Calculated properties

ordered Mg0.75Zn0.25O(1 0 0) surface in Pm-3m by r²SCAN+rVV10 → surface formation energy 1.21 J/m^2
In2Cr2Ti4N5 in P-3m1 by DFT (r2SCAN) → bulk modulus B0 157 GPa
Ca2As2O5 in Pnma by DFT (r2SCAN) → volume 14.7 Å3/atom
Cr3TiS6(0001) surface in P-31c by DFT (r2SCAN) → r2SCAN energy change on adsorption of CH4 without dissociation -0.28 eV
K2BaGa4Si8Te24 in P422 by r²SCAN+rVV10 → shear modulus 9 GPa, Young's modulus 23 GPa
MgTa2O6 in Pbcn by DFT (r2SCAN) → volume 11.3 Å3/atom [measured: MgTa2O6 (P42/mnm): volume = 11.38 Å³/atom (diffraction)]
thorium ditelluride (ThTe2) in P-3m1 by DFT (r2SCAN) → volume 42.2 Å3/atom
RhPdAuIn2 in Cmmm by r²SCAN+rVV10 → volume 16.9 Å3/atom
Co24TaSe50 in C2/m by r²SCAN+rVV10 → ρ_calc 6.81 g/cm3, energy relative to competing phases 58 meV per atom, cohesive energy per atom 3.84 eV atom⁻¹, total DOS at the Fermi energy 0.50 per eV per atom
Mg8Hg2AlMoTe12 in P1 by hybrid DFT (HSE06) → theoretical minimum vertical gap between the valence and conduction bands 0.94 eV
Be6BPO4N4 in Pmn21 by r²SCAN+rVV10 → shear modulus 200 GPa, Young's modulus 474 GPa
Cs3Ta2As4O12Cl in P21/c by DFT (r2SCAN) → bulk modulus B0 25 GPa